DFT results

crystal	symmetry	system	theory	remark	result	experimental value
rhombohedral ordered Ga0.25Al0.75	R-3m	spin-orbit: if heavy	linear response in r2SCAN	-	electron-phonon coupling λ 0.54	-
monoclinic ZrHfSr2Se2S4	P21/c	-	r2SCANh	-	energy of formation -2.04 eV per atom	-
InAlP2	I-42d	-	Meep, on r2SCAN+rVV10 with the gap of HSE06	-	wire-grid extinction ratio at 248 nm 40.6 dB; wire-grid transmittance at 248 nm 40 %	-
rhombohedral Ca2BN2Cl	R-3m	-	DFT-HSE06	-	computed band gap 4.25 eV	Ca2BN2Cl (Pnma): band gap 3.99 eV (powder, diffuse reflectance)
KSr2BiTi4O12	P4mm	-	DFT-r2SCAN	-	volume 12.3 Å³ per atom	-
orthorhombic lithium chromite (LiCrO2)	Pnma	temperature: 300, grain: 20	r2SCAN+rVV10	-	share of the heat-carrying phonons' scattering that is by four-phonon collisions at 300 K by the Boltzmann equation in r2SCAN 7.5 %; free path beyond which half of the heat is carried at 300 K by the Boltzmann equation in r2SCAN 28.1 nm	-
orthorhombic Y3Te2Se2	Cmmm	-	r2SCAN+rVV10	-	net moment 0.00 μB per atom	-
rhombohedral CsClF2	R-3m	-	DFT-r2SCAN	-	density 3.90 g/cm³; energy above competing phases -72 meV/atom; cohesive energy 2.79 eV/atom	-
orthorhombic Al2InSb3 (010)	Cmc21	-	r2SCAN+rVV10	-	surface energy 0.60 J/m²	-
Sb2Te2Se	P-3m1	-	r2SCAN+rVV10	-	shear modulus 17 GPa; Young's modulus 43 GPa	-
triclinic NbBa3O6	P1	-	DFT-r2SCAN	-	computed band gap 1.14 eV	-
monoclinic CsGe8H	P2/m	-	DFT-r2SCAN	-	density 4.98 g/cm³; energy above competing phases 13 meV/atom; cohesive energy 3.47 eV/atom	-
Ba3Sb	Cmcm	no spin	r2SCAN+rVV10	-	volume 49.4 Å³ per atom	-
Dy8CP6	Fm-3m	-	r2SCAN, quasi-harmonic to first order	-	mean linear thermal expansion at 300 K by r2SCAN 8.2 10⁻⁶/K; mean linear thermal expansion from 300 to 1000 K by r2SCAN 8.8 10⁻⁶/K; mean Grüneisen parameter at 300 K by r2SCAN 1.29; thermal pressure coefficient at 300 K by r2SCAN 2.10 MPa/K	-
Fe5AlS8	R-3m	(01-12) surface	DFT-r2SCAN	-	surface energy 0.52 J/m²	-
tetragonal Ga3Pt12Sb	P4/mmm	-	DFT-r2SCAN	-	volume 15.3 Å³ per atom	-
monoclinic AlWGe	C2/c	-	DFT-r2SCAN	-	density 10.47 g/cm³; energy above competing phases 120 meV/atom; cohesive energy 5.12 eV/atom; states at Fermi level 0.47 per eV per atom	-
orthorhombic W3B4	Cmmm	-	DFT-PBEsol	-	density 13.90 g/cm³; energy above competing phases 189 meV/atom; states at Fermi level 0.39 per eV per atom	-
cubic Si27As4 (411)	I-43m	-	DFT-r2SCAN	may be polar	surface energy 1.43 J/m²	-
sulvanite-type Cu3VTe4	P-43m	temperature: 300, bands: hse06, carriers: electrons, doping: 19	strained cells' stresses (r2SCAN+rVV10)	-	longitudinal modulus, as AMSET was given it 67 GPa	-
PbSnS2	R-3m	-	DFT-r2SCAN	-	energy of formation -0.53 eV per atom	-
half-Heusler copper manganese antimonide	-	-	DFT-r2SCAN	-	energy of formation -0.13 eV per atom	-
orthorhombic Al2YLaO6	Pmc21	-	MPB, on r2SCAN with the gap of HSE06	-	shortest wavelength at which a waveguide's dispersion is anomalous 513 nm	-
TaOBr3	C2/m	-	DFT-r2SCAN	-	electronic permittivity by r2SCAN 4.11	-
tetragonal Al4Cu	I4/mmm	-	DFT-r2SCAN	-	volume 14.8 Å³ per atom	-
trigonal Bi6Ba5O18	P321	-	DFT-r2SCAN	-	energy of formation -1.82 eV per atom	-
Sb(BO3)(TeO3)	P3	-	DD-RSH-CAM with spin-orbit coupling	-	computed excess of the least direct gap over the band gap by DD-RSH-CAM 0.02 eV	-
MgZr3Tc8	P3m1	spin-orbit: if heavy	DFT-r2SCAN	-	logarithmic mean energy of the phonons that couple in r2SCAN, with any correction for spin-orbit coupling 14.8 meV; London penetration depth without defects in r2SCAN, with any correction for spin-orbit coupling 86 nm; coherence length without defects 13 nm; spread of the superconducting gap over the Fermi surface in r2SCAN, with any correction for spin-orbit coupling 26 %; product of λ and the phonons' mean square energy in r2SCAN, with any correction for spin-orbit coupling 332 meV²	-
tetragonal TiBaSb	P4/nmm	-	DFT-r2SCAN	only rough, in a semimetal	ratio of the second-greatest to the greatest of the three principal plasma energies 1	-
tetragonal MgSb2	I4122	temperature: 600, bands: hse06, carriers: electrons, doping: 19	phonons at Γ and the response to a field (r2SCAN+rVV10)	-	static permittivity, as AMSET was given it 17.7; polar phonon's effective energy 18 meV	-
orthorhombic Tb2SrS4	Pnma	-	r2SCAN+rVV10 with independent particles and HSE06's gap, at long wavelengths	-	long-wave birefringence by independent particles 0.050; long-wave refractive index by independent particles 2.36	-
tetragonal ZrY4N5	I4/m	-	r2SCAN+rVV10	-	shear modulus 142 GPa; Young's modulus 341 GPa	-